Calculated properties

NpTeO5, 2D form; r2SCAN; calculated VBM–CBM gap 0.91 eV
Sr6SnSiO2 (space group P4/mmm), on the lattice of Ca6SnSiO2; HSE06; calculated VBM–CBM gap 0.00 eV
La4PdO7 (space group C2/m, monoclinic), +1% strain applied along the [001] axis; PBEsol; calculated VBM–CBM gap 0.30 eV
Bi2Sb4Se9 (space group P-1, triclinic); rev-vdW-DF2; calculated VBM–CBM gap 0.00 eV
Nb4PbGaC2 (space group P-6m2, hexagonal); WC; calculated VBM–CBM gap 0.00 eV
As2S3 (space group P2_1/m, monoclinic); PBEsol; calculated VBM–CBM gap 0.77 eV [measured: As2S3 (monoclinic alpha (orpiment), P21/c): band gap = 2.7 eV (optical absorption)]
InF3 (space group Pm-3m), on the lattice of ScF3; TASK; calculated VBM–CBM gap 6.93 eV [measured: unstrained InF3 (R-3c): band gap = 8.2 eV]
Cr2NiPt5 (space group I4/mmm, tetragonal); HSE06; calculated VBM–CBM gap 0.00 eV
AgNaZnSiTe4 (space group I-4, tetragonal), in the AgCuZnSiTe4 lattice; PBEsol; calculated VBM–CBM gap 0.52 eV
Co5NiAl6 (space group Cmmm); r2SCAN; calculated VBM–CBM gap 0.00 eV
C12H28NiP2Se4 (space group P2_1/c, monoclinic), P = 4.5 GPa; HSE06; calculated VBM–CBM gap 2.95 eV
Li5NI2 (space group Immm, orthorhombic); HSE06; calculated VBM–CBM gap 3.54 eV